DFT results

[r2SCAN meta-GGA] monoclinic AlGaO8P2 [C2]: average volume per atom = 14.3 Å3/atom
[PBE+D3(BJ)] hexagonal Mo2Se3Te [P-6m2], 15% unlike-species pairs, P3m1 ordering: average volume per atom = 20.7 Å3/atom
[DFT (PBE)] tetragonal Co2LiSn6 [P4/mbm]: average volume per atom = 19.8 Å3/atom
[MACE-MPA-0 (machine-learned potential)] hexagonal N6Nb5 [P63/mcm], +1.5% isotropic strain within the (0001) plane: average volume per atom = 11.5 Å3/atom [lab value: unstrained N6Nb5 (P63/mcm): volume = 11.02 Å³/atom (diffraction)]